First-principles data

Task: estimate the ωB97X result for potassium oxopentachloromolybdate(V) (space group I4mm) (-3% strain applied along the [100] axis).
Answer: net moment 0.1 μB per atom

Q: What does vdW-DF-cx give for Co1 La1 Zn6 (space group P4/mmm) (remark: not the ground state; doubtful)?
A: The net moment is 0.1 μB per atom.

Task: estimate the SCAN result for Al2 Mn1 (space group P4/mmm) (in the MnGa2 lattice).
Answer: net moment 0.6 μB per atom

Q: What does AM05 give for As1 Sb1 U1 (space group P4/nmm)?
A: The net moment is 0.5 μB per atom.

Task: estimate the LDA+SOC result for Cr1 Ni1 Sb2 (space group P63/mmc) (remark: not the ground state).
Answer: net moment 0.8 μB per atom

Q: What does DFT-LDA give for Cl5 K3 Mn1 (space group I4/mcm) (ferromagnetic)?
A: The net moment is 0.6 μB per atom.

Task: estimate the r2SCAN meta-GGA result for B2 Fe5 Ga1 (space group I4/mcm).
Answer: net moment 1.4 μB per atom

Task: estimate the r²SCAN+D3(BJ) result for Mo2NbVSe8 (space group Pmm2).
Answer: net moment 0.1 μB per atom

Task: estimate the DFT (PBEsol) result for Co4 Mn1 Pt1 (space group P2/m) (+4.5% [100] uniaxial strain, lateral dimensions fixed).
Answer: net moment 1.7 μB per atom

Q: What does N12 give for Fe4 Ga1 Zn1 (space group C2/m) (parallel spin alignment)?
A: The net moment is 1.4 μB per atom.

Task: estimate the r²SCAN+rVV10 result for Ge1 Mn1 Se4 (space group C2/m).
Answer: net moment 0.5 μB per atom

Q: What does SCAN give for molybdenum tribromide (space group Pm-3m) (remark: not the ground state; doubtful: the result may owe much to the strain of another method's geometry)?
A: The net moment is 0.8 μB per atom.

Q: What does DFT (PBEsol) give for Chevrel-phase UMo6S8 (ε_biax = +1% in the (10-10) plane)?
A: The net moment is 0.1 μB per atom.

Task: estimate the r2SCAN meta-GGA result for Co1 Fe1 Ni1 (space group P3m1) (in the RuCoNi lattice).
Answer: net moment 1.8 μB per atom
As measured, unstrained Fe0.333Co0.333Ni0.333 (alloy, Fm-3m) has a saturation moment per atom of 1.702 μB (5 K, SQUID magnetometry).

Q: What does rSCAN give for Rb4MoS4 (space group P-43m) (+3.6% shear strain between [110] and [001])?
A: The net moment is 0.2 μB per atom.

Q: What does HSE06 hybrid DFT give for CrNiCo4Al2 (space group R-3m)?
A: The net moment is 0.8 μB per atom.